formula & symmetry & case & method & result & experiment \\
\hline
Sr2MgTeO6 & I4/m & - & PBE0 & formation energy -2.4 eV per atom & - \\
Rb$_{5}$SnP$_{3}$ & Pnma, No. 62 & - & DD-r²SCANH with spin-orbit coupling & calculated band gap 1.9 eV & - \\
LuTaO$_{4}$ (lutetium orthotantalate) & P2/c, No. 13 & - & hybrid DFT (HSE06) & calculated least direct gap 6.16 eV; density 9.39 g/cm³; energy above competing phases -60 meV/atom & LuTaO4 (phase not stated): density = 9.75 g/cm³ \\
brannerite-type cadmium metavanadate & - & - & r²SCANh & calculated band gap 3.5 eV & - \\
cristobalite-type boron orthophosphate & - & - & r²SCAN+rVV10 & bulk modulus 67 GPa & bulk modulus = 56 GPa (powder, high-pressure X-ray diffraction) \\
LiCaSb & Pnma, No. 62 & (1 0 2) surface plane & DFT (r2SCAN) & surface energy 0.7 J/m² & - \\
LiMgSi3As5 & Pna21 & - & DFT (r2SCAN) & density 3.64 g/cm³; cohesive energy 3.49 eV/atom & - \\
Bi$_{2}$Sn$_{2}$Se$_{5}$ & P$\bar{3}$m1, No. 164 & - & DFT (r2SCAN) & shear modulus 17 GPa; Young's modulus 43 GPa & - \\
Rb2ZnBr4 & Pnma & - & r²SCAN+rVV10 & magnetic moment 0.0 μB per atom & - \\
Ag$_{2}$BeSiTe$_{4}$ & I$\bar{4}$, No. 82 & - & DFT (r2SCAN) & electronic permittivity by r2SCAN 9.06 & - \\
L12 YIn$_{3}$ & - & - & DFT (r2SCAN) & bulk modulus 61 GPa & - \\
NiCoO$_{3}$ & P$\bar{1}$, No. 2 & - & r²SCAN+U & largest atomic moment 1.61 μB; magnetisation 0.00 T; lead of parallel spins over the best other order -18.5 meV per magnetic atom & - \\
ordered Ga$_{0.75}$Al$_{0.25}$N & Cm, No. 8 & - & DFT (r2SCAN) & largest coupling of a longitudinal thickness vibration 2.1 %; largest longitudinal piezoelectric strain coefficient 2.9 pC/N; largest longitudinal piezoelectric stress coefficient 0.88 C/m²; largest transverse coefficient e31,f of a clamped film 0.68 C/m²; largest longitudinal piezoelectric voltage coefficient 31.0 mV m/N; largest harvesting figure e31,f²/ε 5.0 GPa & - \\
V2H & C222 & - & DFT (r2SCAN) & phonon-limited resistivity at 300 K along the best direction in r2SCAN 14.86 μΩ cm; ratio of the highest to the lowest resistivity by direction in r2SCAN 1.35; phonon-limited resistivity at 77 K by Ziman's formula in r2SCAN 1.60 μΩ cm; rise of the phonon-limited resistivity with temperature at 300 K in r2SCAN 0.398 % per K; Drude lifetime of the electrons at 300 K in r2SCAN 10.0 fs; plasma energy in r2SCAN 5.24 eV & - \\
pyrochlore Ca$_{2}$Ru$_{2}$O$_{7}$ & - & - & hybrid DFT (HSE06) & calculated band gap 0.8 eV & - \\
AgNiCoO$_{4}$ & Pbcm, No. 57 & temperature: 300 & hybrid DFT (HSE06) & share of the heat-carrying phonons' scattering that is by four-phonon collisions at 300 K by the Boltzmann equation in HSE06 8.8 %; free path beyond which half of the heat is carried at 300 K by the Boltzmann equation in HSE06 57.7 nm & - \\
CsCuPTe$_{2}$Se & P2$_{1}$/c, No. 14 & - & DFT (r2SCAN) & shear modulus 9 GPa; Young's modulus 24 GPa & - \\
alpha-tin(II) tungstate & - & - & DFT (r2SCAN) & shear modulus 44 GPa; Young's modulus 111 GPa & - \\
Zn2AsI & Pna21 & temperature: 300 & r²SCAN+rVV10 & lattice thermal conductivity in its best direction at 300 K by the Boltzmann equation in r2SCAN 0.86 W/(m K); mean lattice thermal conductivity with one isotope of each element at 300 K by the Boltzmann equation in r2SCAN 0.85 W/(m K); share of the heat-carrying phonons' scattering that is by four-phonon collisions at 300 K by the Boltzmann equation in r2SCAN 15.0 %; free path beyond which half of the heat is carried at 300 K by the Boltzmann equation in r2SCAN 18.9 nm; lattice thermal conductivity along a at 300 K by the Boltzmann equation in r2SCAN 0.86 W/(m K); lattice thermal conductivity along b at 300 K by the Boltzmann equation in r2SCAN 0.82 W/(m K) & - \\
ordered GaSb$_{0.75}$As$_{0.25}$ & I$\bar{4}$2m, No. 121 & - & phonons at Γ and the response to a field (r²SCAN+rVV10) & static permittivity, as AMSET was given it 15.9; polar phonon's effective energy 30 meV & - \\
NaSc2PS2 & R-3m & - & r²SCAN+rVV10 & formation energy -1.9 eV per atom & - \\
AgAl3 & Pm-3m & (110) surface & DFT (r2SCAN) & work function 4.2 eV & - \\
Co7ZnB4 & Amm2 & - & DFT (r2SCAN) & magnetic moment 0.6 μB per atom & - \\
PbTi$_{3}$O$_{7}$ & P2$_{1}$/m, No. 11 & - & r²SCANh & static dielectric constant 48 & - \\